We ran HSE on rhombohedral BiBaO₃ (R3̄, rhombohedral) (under uniaxial strain of -1% in the [0001] direction) and found that its volume is 16.4 Å³/atom. In the lab, unstrained BiBaO3 (R-3) shows a volume of 16.52 Å³/atom (diffraction). We ran GGA-PBEsol on lutetium scandium antimonide (Lu₃ScSb₄) (Pm3̄m, cubic) (uniaxial ε_[111] = +3%, ε_⊥ = 0) (remark: doubtful) and found that its energy relative to the unstrained cell is 5.464 meV/atom. We ran DFT-LDA on Pt₅Cu intermetallic (P4/mmm, tetragonal) and found that its density of states within about 0.2 eV of the Fermi level is 1.438 states/eV per atom. When hafnium rhodium phosphide (HfRh₂P₂) (P3̄m1, trigonal) is calculated with PET-OMat-S (machine-learned potential), the energy of formation is -0.95 eV/atom. When scheelite-type WBaO₄ is calculated with revPBE0, the calculated band gap is 7.15 eV. When V₂Fe₃Pt₃ intermetallic (Pmmm, orthorhombic) is calculated with MACE-MPA-0 (machine-learned potential) (remark: without LO-TO splitting), the top optical phonon is 221 cm-1. When Cr2TaZrC4 (P2/m) (on the lattice of Cr2TaNbC4) is calculated with PBEsol+DMFT, the largest lasting moment of a d shell in the paramagnet is 1.277 μB, the largest instantaneous moment of a d shell is 2.252 μB and the mass enhancement of the quasiparticles is 2.410. When Sc₂Fe₁₇ intermetallic (R3̄m, rhombohedral) is calculated with PBEsol+DMFT, the largest lasting moment of a d shell in the paramagnet is 1.253 μB, the largest instantaneous moment of a d shell is 2.168 μB and the mass enhancement of the quasiparticles is 2.557. We ran sX-LDA on HgCuAgGeS₄ (I4̄, tetragonal) and found that its calculated smallest direct gap is 1.126 eV. When TaTi3P2 (I4mm) is calculated with GGA-PBEsol, the lowest optical phonon at the zone centre (negative if imaginary) is 126.5 cm⁻¹. When Zn₄S₂SeTe (P3m1, trigonal) (under uniaxial strain of +1% in the [0001] direction) is calculated with SevenNet-0+D3(BJ) (machine-learned potential), the volume is 22.5 Å³/atom. When orthorhombic tridymite (SiO₂) (C222₁, orthorhombic) is calculated with HSE, the volume is 15.6 Å³/atom. Experimentally, it has a volume of 15.08 Å³/atom (diffraction).